| compound | symmetry | system | functional | average volume per atom [Å³/atom] | experiment |
|---|---|---|---|---|---|
| Tl₂RuCl₂Br₄ | C2/m | - | SOGGA | 26.4 | - |
| TiTa5Ge3 | R3 | +1.6% biaxial strain in the (0001) plane | DFT-PBEsol | 17.8 | - |
| IrGa | P63/mmc | - | optB88-vdW | 16.6 | IrGa (Pm-3m): volume 13.55 Å³/atom (diffraction) |
| Mg₂HfTiIr₂Zn₂ | P4̄m2 | - | r2SCAN+SOC | 15.8 | - |
| zinc-blende CoN | - | - | DFT-PBEsol | 9.2 | - |
| HfTi₂GeO₈ | Cmmm | - | MACE-MPA-0 (machine-learned potential) | 10.9 | - |
| Sc₂ZrIn | P4/mmm | - | DFT-PBEsol | 22.3 | - |
| Pd₅Bi | Cmme | - | DFT (r2SCAN) | 16.4 | - |